Calculated properties

Task: estimate the DFT-r2SCAN result for the Pd-In compound PdIn (C2/m, No. 12).
Answer: transverse speed of sound in a polycrystal 2.115 km/s and elastic Debye temperature 266.4 K

Q: What does optB88-vdW give for Nb2Sn3Te10 (C2/m)?
A: The density of states within about 0.4 eV of the Fermi level is 0.531 states/eV per atom.

Q: What does rVV10 give for C₈H₆N₂S₆ (P2₁/c, No. 14) (at 1 gigapascals) (remark: without LO-TO splitting)?
A: The top optical phonon is 3087 cm-1.

Q: What does DFT-r2SCAN give for Ti₂CrCN₂ (Fmm2, No. 42) (at 4 gigapascals)?
A: The computed band gap is 0.00 eV.

Q: What does PET-OMat-S (machine-learned potential) give for AgPd7Al8 (Cm)?
A: The lowest optical phonon at the zone centre (negative if imaginary) is 67.19 cm⁻¹.

Q: What does rMGGAC give for MgZn₃STe₃ (R3m, No. 160)?
A: The hole mass (harmonic mean over directions) is 0.377 m_e.

Task: estimate the optB88-vdW result for wurtzite CdSe (P6₃mc, No. 186) (+1.2% uniaxial deformation along [11̄00]).
Answer: hole mass (harmonic mean over directions) 0.150 m_e, energy relative to the unstrained cell 0.440 meV/atom and uniaxial stress, positive in tension 0.437 GPa
As measured, unstrained CdSe (P63mc) has a hole mass of 0.6 m_e.

Q: What does DFT-r2SCAN give for CuFeBr₂I₂ (P1, No. 1) ((010)-plane biaxial strain: -1%)?
A: The mean electron mass is 5.01 m_e.

Task: estimate the DFT (LDA) result for SrCaP4O8 (Cm).
Answer: mean electron mass 0.91 m_e

Q: What does PET-MAD-S 1.6 (machine-learned potential) give for B₆NP₅ (Pmm2, No. 25) ((001)-plane biaxial strain: -1.5%)?
A: The energy relative to the unstrained cell is 6.264 meV/atom and the mean in-plane stress, positive in tension is -6.395 GPa.

Q: What does revTPSS give for HfTa₅C₃Ge₃ (P3m1, No. 156) (remark: doubtful: it includes the strain energy of another functional's geometry)?
A: The energy of formation is 0.13 eV/atom.

Q: What does DFT-PBEsol give for the cobalt gallium germanide Co₃Ga₂Ge (Cmmm, No. 65) (alternating spin-up and spin-down (001) planes)?
A: The density is 9.289 g/cm³ and the mean distance to the nearest neighbour is 2.428 Å.

Task: estimate the DFT-PBEsol result for TiVO4 (I41md).
Answer: net moment 0.17 μB/atom

Task: estimate the DFT-PBEsol result for the Hf-Rh compound Hf₂Rh₃ (I4/mmm, No. 139).
Answer: density of states within about 0.2 eV of the Fermi level 0.592 states/eV per atom

Q: What does r2SCAN+D3(BJ) give for the magnesium silver chloride Mg₂AgCl₅ (Cmcm, No. 63)?
A: The computed smallest direct gap is 3.536 eV.

Q: What does WC give for Mo2Co (I4/mcm) (-2.25% uniaxial strain along [110])?
A: The density of states within about 0.2 eV of the Fermi level is 1.096 states/eV per atom.

Task: estimate the DFT-HSE06 result for the Pd-Mn compound PdMn (P4/mmm, No. 123) (remark: doubtful: it relaxed to a cell whose proportions differ from the given one's by over 8%).
Answer: bulk modulus 122 GPa

Q: What does rev-vdW-DF2 give for Hf₅S₆Te₄ (P3m1, No. 156) ((0001)-plane biaxial strain: +2.25%)?
A: The volume is 25.9 Å³/atom.

Q: What does HSE06+D3 give for C7H8S (P21) (at 4 GPa)?
A: The lattice constant a is 5.255 Å, the lattice constant b is 4.605 Å, the lattice constant c is 11.24 Å, the density is 1.524 g/cm³, the mean distance to the nearest neighbour is 1.134 Å and the shortest distance from H to its first shell of neighbours is 1.076 Å.

Task: estimate the DFT-PBEsol result for Fe2PtNi3 (P4/mmm) (-2.4% biaxial strain in the (001) plane).
Answer: net moment 1.19 μB/atom

Task: estimate the DFT-PBEsol result for the Ti-Co-Zn compound Ti₄CoZn₃ (P4/mmm, No. 123) (remark: without LO-TO splitting).
Answer: top optical phonon 296 cm-1

Q: What does r2SCAN+SOC give for the platinum lead germanide Pt₅PbGe (P4/mmm, No. 123)?
A: The volume is 16.8 Å³/atom.

Q: What does DFT-r2SCAN give for the mercury tungsten oxide HgWO₄ (Cmcm, No. 63)?
A: The hole mass (harmonic mean over directions) is 1.596 m_e.

Q: What does rVV10 give for C₂H₉N₄Te₄P (Cc, No. 9) (at 2.5 gigapascals)?
A: The computed band gap is 0.59 eV.

Q: What does DFT-HSE06 give for the Ag-Bi compound Ag₃Bi₂ (C2/m, No. 12) (with the lattice vectors of Ag₃In₂)?
A: The computed band gap is 0.00 eV.

Task: estimate the DFT-r2SCAN result for the iron germanide Fe₉Ge (C2/m, No. 12) (+0.8% uniaxial deformation along [001]).
Answer: computed band gap 0.00 eV

Task: estimate the DFT-r2SCAN result for Li2InGaSSe3 (P1).
Answer: volume 23.9 Å³/atom

Q: What does PET-OMAD-S (machine-learned potential) give for MnP-type NiGe ((001)-plane biaxial strain: -1%)?
A: The volume is 13.0 Å³/atom.
Experiment gives unstrained NiGe (Pnma) a volume of 13.40 Å³/atom (diffraction).

Task: estimate the DFT-PBEsol result for TaCrAl6 (P4/mmm).
Answer: energy of formation -0.22 eV/atom

Q: What does DFT-PBEsol give for the uranium cobalt germanide UCo₂Ge₂ (I4/mmm, No. 139) ((001)-plane biaxial strain: +1.6%) (remark: without LO-TO splitting)?
A: The top optical phonon is 299 cm-1.

Q: What does DFT-PBEsol give for Cs2K2HgSb2 (R-3m) (remark: doubtful)?
A: The mean electronic relative permittivity is 5.559 and the long-wavelength refractive index (mean over directions) is 2.358.

Task: estimate the MACE-MPA-0 (machine-learned potential) result for the nickel titanium oxide Ni₂TiO₄ (Fd3̄m, No. 227).
Answer: bulk modulus 169 GPa